First-principles data

Within HSE06, K3PrPm2O6 (potassium praseodymium promethium oxide) (space group C2/m) (remark: 4f levels left out) is found to have a theoretical direct band gap of 5.24 eV.

Within HSE06, Cs2NaLi3As2 (cesium sodium lithium arsenide) (space group Pm) is found to have a theoretical direct band gap of 1.21 eV and a theoretical band gap with SOC of 1.20 eV.

Within HSE06, ZnFe2F6 (space group P21/c) is found to have a theoretical direct band gap of 3.29 eV.

Rb3NbF7 (rubidium niobium fluoride) (space group Cm) was studied in HSE06, where its theoretical direct band gap equals 2.19 eV.

Within HSE06, Mg2HgZnS4 (magnesium mercury zinc sulfide) (space group I-42m) is found to have a theoretical direct band gap of 2.79 eV, a theoretical band gap with SOC of 2.77 eV and a theoretical Eg^dir (with SOC) of 2.77 eV.

Within r2SCAN, NaBaIrF6 (sodium barium iridium fluoride) (space group P312) is found to have a theoretical direct band gap of 3.11 eV and a theoretical band gap with SOC of 2.71 eV.

AmReH9 (americium rhenium hydride) (space group P63/mmc) was studied in HSE06, where its theoretical direct band gap equals 1.32 eV.

Within HSE06, Na5SnAs3 (space group P21/c) is found to have a theoretical direct band gap of 1.13 eV, a theoretical band gap with SOC of 1.07 eV and a theoretical Eg^dir (with SOC) of 1.07 eV.

Li2GaBO4 (space group I-4) was studied in r2SCAN, where its theoretical direct band gap equals 5.58 eV.

RbPdAsS4 (space group I4/mcm) was studied in r²SCAN+rVV10, where its theoretical direct band gap equals 1.77 eV.

TlMgVCl6 (thallium magnesium vanadium chloride) (space group C2/c) was studied in HSE06, where its theoretical direct band gap equals 2.72 eV and its theoretical band gap with SOC equals 2.62 eV.

Within HSE06, SrZnOTe (space group P212121) is found to have a theoretical direct band gap of 2.99 eV, a theoretical band gap with SOC of 2.82 eV and a theoretical Eg^dir (with SOC) of 2.82 eV.

Within HSE06, PdSnS4 (palladium tin sulfide) (space group P2/m) is found to have a theoretical direct band gap of 1.44 eV, a theoretical band gap with SOC of 0.88 eV and a theoretical Eg^dir (with SOC) of 1.44 eV.

Ba2Cm(BO3)2Cl (space group P21/m) was studied in HSE06, where its theoretical direct band gap equals 5.13 eV and its theoretical band gap with SOC equals 4.69 eV.

BaSn2GeBr8 (space group P2/m) was studied in HSE06, where its theoretical direct band gap equals 2.83 eV, its theoretical band gap with SOC equals 2.30 eV and its theoretical Eg^dir (with SOC) equals 2.77 eV.

Experimentally, Bi2S3 (Pnma) has a band gap of 1.3 eV (orthorhombic). Experimentally, Bi2S3 (Pnma) has a smallest direct gap of 1.7 eV (electrodeposited film). Within HSE06, stibnite-type Bi2S3 is found to have a theoretical direct band gap of 2.01 eV, a theoretical band gap with SOC of 1.46 eV and a theoretical Eg^dir (with SOC) of 1.48 eV.